Computed values

* trigonal Ta4Nb4CN3 (space group P3m1), neutral C self-interstitial, 48-atom supercell, referenced to the pure elements: DFT-PBEsol defect formation energy -0.65 eV
* Hf4InC2Sb (space group P-6m2), (11-20) surface, 5.0 Å film: DFT-r2SCAN work function φ 3.83 eV
* rhombohedral Ta2W2O11 (space group R-3m): HISS (remark: doubtful) directionally averaged hole effective mass (harmonic mean) 1.979 mₑ
* orthorhombic Cs2TaBr2Cl2I2 (space group Fmmm): HSE12s (remark: doubtful: a missing or small moment may come from starting with too little spin, or none) density of states N(E) averaged over approximately E_F ± 0.4 eV 0.313 states/eV per atom
* LaPtAuSi2 (space group P4/nmm), (100) surface, 10.8 Å film: SCAN+rVV10 density of states N(E) averaged over approximately E_F ± 0.2 eV 0.470 states/eV per atom
* tetragonal Rb2CrH5 (space group P4/mmm): PBEsol+SOC (remark: not the ground state) maximum site-projected spin moment 2.879 μB, maximum absolute site-resolved orbital moment m_orb 0.016 μB
* cubic TlCl(001) surface (space group Fm-3m), film thickness 9.5 Å: evGW0@r²SCAN theoretical band-gap energy 5.29 eV [experiment: bulk TlCl (Pm-3m): band gap 3.2 eV (single crystal, luminescence excitation spectra)]
* Zr4Se7S (space group R3m): DFT-HSE06 theoretical band-gap energy 0.68 eV
* Al7N4P3 (space group Cm), O substituting for P (site 3 of 3), 1 in 6: DFT-HSE06 theoretical maximum bandgap in the neighbourhood of the Fermi energy 0.660 eV, theoretical electronic gap between occupied and empty levels 0.000 eV
* tetragonal Ti4Nb4Zn (space group I4/mmm): PET-MAD-S 1.6 (machine-learned potential) (remark: without LO-TO splitting) top zone-centre optical mode 232 cm⁻¹
* SrTaNO2 (space group I4cm), Ba substituting for Sr, 1 in 8: DFT-PBEsol substitutional energy 0.33 eV
* orthorhombic Ag2HgSnS4 (space group Pmn2_1), Sn-site vanadium, substitution level 1/4: DFT-PBEsol cell spin magnetic moment 0.926 μB, maximum site-projected spin moment 0.748 μB
* trigonal RbHgBiBr6 (space group P312), neutral Ar at an interstitial site, 27-atom supercell, referenced to the pure elements: DFT-r2SCAN (remark: doubtful: it includes the strain energy of another functional's geometry) defect formation energy 0.38 eV
* tetragonal MgW4Ir5(110) surface (space group P4/mmm), film thickness 3.9 Å: DFT-r2SCAN average nearest-neighbor distance 2.588 Å, extent of the slab's atomic coordinates along the surface normal 2.246 Å, smallest interatomic separation 2.526 Å
* tetragonal CrSnO4(100) surface (space group I-4m2), film thickness 7.6 Å: r²SCAN+rVV10 maximum site-projected spin moment 1.789 μB
* monoclinic HfS3 (space group P2_1/m), Hf-site Mo, substitution level 1/8: DFT-HSE06 theoretical maximum bandgap in the neighbourhood of the Fermi energy 1.347 eV, theoretical electronic gap between occupied and empty levels 1.347 eV [experiment: undoped HfS3 (P21/m): band gap 1.95 eV]
* CaPtP (space group P63/mmc), (11-20) surface, 8.0 Å film: mBEEF work function φ 4.05 eV
* rhombohedral BaSrF2(11-20) surface (space group R-3m), film thickness 6.6 Å: HISS+SOC (remark: doubtful: it includes the strain energy of another functional's geometry) surface formation energy 0.37 J/m^2
* trigonal CsCdTlCl6 (space group P312): DFT-r2SCAN (remark: doubtful) directionally averaged hole effective mass (harmonic mean) 8.523 mₑ
* orthorhombic La2RhZn3 (space group Pmm2): optB88-vdW density of states N(E) averaged over approximately E_F ± 0.4 eV 0.737 states/eV per atom
* MoW3O6 (space group R3): DFT-r2SCAN density ρ 11.61 g/cm³, average nearest-neighbor distance 2.067 Å, cell length a 4.626 Å, lattice parameter c 17.20 Å, mean Mo–neighbor distance (6 nearest neighbors) 2.115 Å, mean W–neighbor distance (6 nearest neighbors) 2.101 Å
* tetragonal Cd3SnTe4 (space group I-42m), Sn-site Al, substitution level 1/4: PET-MAD-S 1.6 (machine-learned potential) substitutional energy -0.71 eV
* MnPtCuAl, (110) film, about 11 Å thick: DFT-PBEsol total magnetic moment per atom 0.97 μ_B/atom
* monoclinic SrAlVO5 (space group C2/c), neutral O vacancy defect (4-fold site), 32-site supercell: r²SCANh (remark: doubtful) theoretical maximum bandgap in the neighbourhood of the Fermi energy 1.716 eV
* orthorhombic CoAsO4(110) surface (space group Imma), film thickness 6.0 Å: DFT (LDA) conduction band minimum below the vacuum level 5.79 eV
* monoclinic Cu2HgSiTe3S (space group Cm): AM05 (remark: doubtful: it includes the strain energy of another functional's geometry) enthalpy of formation -0.12 eV/atom
* L21 HfCo2Al, neutral Hf vacancy defect, 32-site supercell: DFT-PBEsol density of states N(E) averaged over approximately E_F ± 0.4 eV 0.673 states/eV per atom, spin polarization near the Fermi level 14.66 %, cell spin magnetic moment 3.091 μB, maximum site-projected spin moment 0.252 μB
* cubic La6C2BiSb (space group Fm-3m): MACE-MPA-0 (machine-learned potential) modulus of rigidity (Hill average) 24.02 GPa, Hill-averaged Young's modulus 62.83 GPa, largest normal-mode wavenumber at the simulation cell's Brillouin-zone center 278.4 cm⁻¹, energy relative to the composition-weighted average of La3CSb and La3CBi in their Pm-3m forms 1.588 meV/atom, Poisson's ratio from the Hill-averaged bulk and shear moduli 0.308, v_L (polycrystal) 3.460 km/s
* tetragonal Ba2Pd4CuSn3 (space group P-4m2), Ba-site Sr, substitution level 1/8: GAM density of states N(E) averaged over approximately E_F ± 0.4 eV 0.579 states/eV per atom
* trigonal TiHf4NbC6 (space group P3m1), Hf-site Zr (site 1 of 4), substitution level 1/16: MACE-MPA-0 (machine-learned potential) substitutional energy 0.37 eV
* cubic Ba6Sr2Pd(111) surface (space group Fm-3m), film thickness 21.6 Å: DFT-HSE06 (remark: doubtful: it includes the strain energy of another functional's geometry) surface formation energy 0.27 J/m^2
* triclinic Rh3Ga5 (space group P-1), Ga-site Hg (site 2 of 5), substitution level 1/20: mTASK density of states N(E) averaged over approximately E_F ± 0.4 eV 0.234 states/eV per atom